Computed values

[r2SCAN meta-GGA] WCo2Zn (space group #225): maximum atomic magnetic moment μ_max = 1.13 Bohr magnetons, magnetization = 0.47 T, absolute value of the spin polarization at E_F = 94 %, ferromagnetic stabilization energy relative to the lowest competing magnetic order = 97 meV per magnetic atom
[r2SCAN meta-GGA] cubic perovskite BaRuO3 (space group #221): maximum atomic magnetic moment μ_max = 1.23 Bohr magnetons, magnetization = 0.39 T, absolute value of the spin polarization at E_F = 59 %, ferromagnetic stabilization energy relative to the lowest competing magnetic order = 24 meV per magnetic atom [lab value: saturation moment per atom = 0.16 μB (3C cubic perovskite)]
[r2SCAN meta-GGA] Sc8In23MoS48 (space group #146) (remark: the magnetic order is undecided): maximum atomic magnetic moment μ_max = 1.95 Bohr magnetons, magnetization = 0.02 T, ferromagnetic stabilization energy relative to the lowest competing magnetic order = 0.0 meV per magnetic atom
[r2SCAN meta-GGA] YCu3V4O12 (space group #204): maximum atomic magnetic moment μ_max = 0.86 Bohr magnetons, magnetization = 0.12 T, absolute value of the spin polarization at E_F = 100 %
[r2SCAN meta-GGA] MgMn2P2 (space group #164): maximum atomic magnetic moment μ_max = 3.74 Bohr magnetons, magnetization = 0.00 T, ferromagnetic stabilization energy relative to the lowest competing magnetic order = -451 meV per magnetic atom
[r2SCAN+U] triple perovskite Ba3CoTa2O9 (remark: the magnetic order is undecided): maximum atomic magnetic moment μ_max = 2.65 Bohr magnetons, magnetization = 0.00 T, ferromagnetic stabilization energy relative to the lowest competing magnetic order = 0.0 meV per magnetic atom [lab value: saturation moment per atom = 0.1033 μB (hexagonal (trigonal) triple perovskite, powder, 2.1 K, magnetisation isotherm)]
[r2SCAN meta-GGA] Ni3Rh2Pt4Ag2 (space group #166) (remark: the magnetic order is undecided): maximum atomic magnetic moment μ_max = 1.10 Bohr magnetons, magnetization = 0.09 T, absolute value of the spin polarization at E_F = 4 %, ferromagnetic stabilization energy relative to the lowest competing magnetic order = -14 meV per magnetic atom
[r2SCAN meta-GGA] CoGe (space group #62): maximum atomic magnetic moment μ_max = 1.02 Bohr magnetons, magnetization = 0.00 T, ferromagnetic stabilization energy relative to the lowest competing magnetic order = -54.6 meV per magnetic atom
[r2SCAN meta-GGA] Cu3AsS4 (space group #160) (remark: the magnetic order is undecided): maximum atomic magnetic moment μ_max = 0.12 Bohr magnetons, magnetization = 0.06 T, absolute value of the spin polarization at E_F = 3 %, ferromagnetic stabilization energy relative to the lowest competing magnetic order = 0.0 meV per magnetic atom
[r2SCAN+rVV10] Ru2ZnSn (space group #194): maximum atomic magnetic moment μ_max = 1.02 Bohr magnetons, magnetization = 0.38 T, absolute value of the spin polarization at E_F = 2 %, ferromagnetic stabilization energy relative to the lowest competing magnetic order = 18 meV per magnetic atom
[r2SCAN+U+rVV10] Cu3O4 (space group #12) (remark: the magnetic order is undecided): maximum atomic magnetic moment μ_max = 0.38 Bohr magnetons, magnetization = 0.16 T, absolute value of the spin polarization at E_F = 100 %, ferromagnetic stabilization energy relative to the lowest competing magnetic order = 0.0 meV per magnetic atom
[r2SCAN meta-GGA] LaNi2 (space group #191): maximum atomic magnetic moment μ_max = 0.42 Bohr magnetons, magnetization = 0.00 T, absolute value of the spin polarization at E_F = 0.00 %, ferromagnetic stabilization energy relative to the lowest competing magnetic order = -6 meV per magnetic atom
[r2SCAN meta-GGA] Bi11CmO12(SO3)6 (space group #1) (remark: the magnetic order is undecided): maximum atomic magnetic moment μ_max = 6.48 Bohr magnetons, magnetization = 0.12 T, ferromagnetic stabilization energy relative to the lowest competing magnetic order = 0.0 meV per magnetic atom
[r2SCAN+rVV10] Ba4MnCu4Ga (space group #10) (remark: the magnetic order is undecided): maximum atomic magnetic moment μ_max = 4.00 Bohr magnetons, magnetization = 0.00 T, absolute value of the spin polarization at E_F = 0.00 %, ferromagnetic stabilization energy relative to the lowest competing magnetic order = -4 meV per magnetic atom
[r2SCAN+rVV10] La5Ag2Sb (space group #140): maximum atomic magnetic moment μ_max = 0.15 Bohr magnetons, magnetization = 0.07 T, absolute value of the spin polarization at E_F = 2 %, ferromagnetic stabilization energy relative to the lowest competing magnetic order = 6 meV per magnetic atom
[r2SCAN meta-GGA] Mo3Pd25In4 (space group Fm-3m) (remark: the magnetic order is undecided): maximum atomic magnetic moment μ_max = 0.45 Bohr magnetons, magnetization = 0.07 T, absolute value of the spin polarization at E_F = 8 %, ferromagnetic stabilization energy relative to the lowest competing magnetic order = 0.0 meV per magnetic atom